{"compound": "Mn₂CoAl", "space_group": "F-43m", "system": "+3% shear strain between [110] and [001]", "method": "r²SCAN", "remark": "doubtful: the run may have ended in a false, metastable or unconverged electronic or spin state", "max. atomic spin moment ms [μB]": 3.657}
{"compound": "Mg₂Sc₂MoWO₈", "space_group": "C2/m", "system": "-0.75% uniaxial strain along [010]", "method": "GGA-PBEsol", "remark": "not the ground state", "max. atomic spin moment ms [μB]": 0.974, "energy difference ΔE with respect to the unstrained lattice [meV per atom]": 0.426, "axial stress under uniaxial loading (tensile positive) [GPa]": -1.606}
{"compound": "MnCr2SnO6", "space_group": "R3", "method": "r²SCAN", "max. atomic spin moment ms [μB]": 4.269}
{"compound": "wolframite-type NiMoO₄", "system": "-3% biaxial strain in the (001) plane", "method": "PBEsol+SOC", "remark": "not the ground state", "max. atomic spin moment ms [μB]": 1.483, "largest single-atom μ_orb (magnitude) [μB]": 0.146, "measured": "unstrained NiMoO4 (C2/m): ordered moment 1.45 μB (for Ni, 1.5 K, neutron powder diffraction)"}